Simulation summary

compound & symmetry & lab value & functional & V/N [Å^3/atom] \\
\hline
ordered ZnTe$_{0.5}$S$_{0.25}$Se$_{0.25}$ & Amm2 & - & LDA & 23.2 \\
YGa$_{3}$O$_{6}$ & R3 & - & SevenNet-0 (machine-learned potential) & 11.1 \\
MgCdZn2S4 & Cm & - & GGA-PBEsol & 21.3 \\
ordered Sn$_{0.25}$Ge$_{0.75}$ & Pmn2$_{1}$ & - & PET-OMat-S (machine-learned potential) & 26.9 \\
orthorhombic CMoN2Ta2 & #38 & - & SevenNet-l3i5 (machine-learned potential) & 11.5 \\
LiTaO$_{3}$ & R$\bar{3}$c & LiTaO3 (R3c): volume = 10.57 Å³/atom (293 K, diffraction) & GGA-PBE & 10.9 \\
TiO2 & P6222 & TiO2 (P42/mnm): volume = 10.39 Å³/atom (300 K, diffraction) & GGA-PBEsol & 19.7 \\
GaBNSb & R3m & - & SevenNet-l3i5 (machine-learned potential) & 15.1 \\